First-principles data

DFT (r2SCAN) gives B2 Lu1 Mn1 [#62] a formation energy of -0.54 eV/atom.

DFT (r2SCAN) predicts that Ca1 Ge1 O4 [#51] has a theoretical E_gap of 2.59 eV.

DFT (r2SCAN) gives Fe1 La1 Si1 [#187] an energy gain of the most stable spin configuration, collinear or otherwise, over ferromagnetic alignment of 92 meV per magnetic atom.

the learned potential PET-OMat, at its own relaxed structure and not DFT's predicts that NdTi5Sb [P3m1] has a MLIP-relaxed volume of 21.71 Å3/atom, a MLIP formation energy (MLIP-relaxed structures) of -0.283 eV/atom and a machine-learned force field energy above the hull of competing phases at MLFF-optimised geometries of 54 meV atom⁻¹.

hybrid DFT (HSE06) gives Na2OsVO6 [C2/m] a largest atomic magnetic moment of 1.06 μ_B, a net magnetization of 0.00 T and an energy gain of the FM state over the most stable alternative spin configuration of -236 meV per magnetic atom.

DFT (r2SCAN) gives Ba1 O8 Rb2 Te2 [#166] a net magnetization of 0.00 μ_B/atom.

DFT (r2SCAN) gives Ge1 Pt2 Si1 [#31] a modulus of rigidity of 66 GPa and a tensile modulus of 176 GPa.

r2SCAN+rVV10 predicts that niobium monoselenide (NbSe) [#12] has a formation energy of -0.87 eV/atom.

In the lab, Ti2O3 (R-3c) shows a volume of 10.44 Å³/atom (diffraction). r2SCAN+U predicts that titanium(III) oxide (Ti2O3) [#4] has a volume per atom of 11.2 Å3/atom.

DFT (r2SCAN) predicts that Ca1 Hf2 N4 Zn1 [#8] has a volume per atom of 12.5 Å3/atom.

r2SCANh predicts that Be2 C2 Mo1 [#194] has a theoretical Eg (direct) of 0.22 eV, a ρ of 5.73 g/cm^3 and a formation energy ΔEcp relative to the most competing phases of 5 meV atom⁻¹.

DFT (r2SCAN) predicts that Co2 N3 Sc1 Sr2 [#26] has a formation energy of -0.90 eV/atom.

DFT (r2SCAN) gives Na4Mn2Sc3RhS10 [P3m1] a largest atomic magnetic moment of 4.07 μ_B, a net magnetization of 0.00 T and an energy gain of the FM state over the most stable alternative spin configuration of -201 meV per magnetic atom.

DFT (PBEsol) gives hexagonal Mn5Ge3 [#193] a B0 of 141 GPa.

DFT (r2SCAN) predicts that La1 O2 Zn1 [#11] has a volume per atom of 14.6 Å3/atom.

r2SCAN+U gives Cu9 Fe3 Mg8 O27 Sb4 [#1] an energy gain ΔE of the lowest spin order identified, collinear or noncollinear, vs. the candidate's own order of 8.8 meV per magnetic atom, a frozen-geometry noncollinear (NCL) energy gain of 7.9 meV per magnetic atom, an angle between the nearest non-collinear spins of 147 degrees, a stabilisation energy of non-collinear magnetic order with respect to the lowest-energy collinear order of 8.8 meV per magnetic atom, an E(lowest coplanar or collinear) − E(noncoplanar) of 0.0 meV per magnetic atom and an energy gain of the most stable spin configuration, collinear or otherwise, over ferromagnetic alignment of 216 meV per magnetic atom.

DFT (r2SCAN) predicts that O3 Pd1 Zr1 [#2] has a volume per atom of 12.0 Å3/atom.

r2SCAN+rVV10 gives Cu2Se3 [P-3m1] a volume per atom of 20.1 Å3/atom.

PBEsol+DMFT at 600 K with a fixed double counting predicts that Cr2 Ga1 [#164] (double counting: fixed, kelvin: 600) has a magnetic-ion character at the poorer band edge in DMFT, set to 0 if gapless or if a wide band determines the gap of 0.00 %.

DFT (r2SCAN) predicts that Al4 Co1 Fe3 [#146] (spin polarization neglected) has a volume per atom of 11.9 Å3/atom.

DFT (r2SCAN) gives Zr2WCrB2N2 [Amm2] (no spin) a ρ of 9.05 g/cm^3, a cohesive energy Ec of 6.76 eV/atom and a DOS(EF) of 0.234 per eV per atom.

r2SCAN+rVV10 gives Be3 P4 Sb2 [#14] a theoretical Eg (direct) of 1.12 eV.

DFT (r2SCAN) gives Cr1 N2 W1 [#164] a formation energy of -0.53 eV/atom.

r2SCAN+rVV10 gives Ag5 O4 P1 [#82] a ρ of 7.40 g/cm^3, a formation energy ΔEcp relative to the most competing phases of 158 meV atom⁻¹, a cohesive energy Ec of 3.92 eV/atom and a DOS(EF) of 0.04 per eV per atom.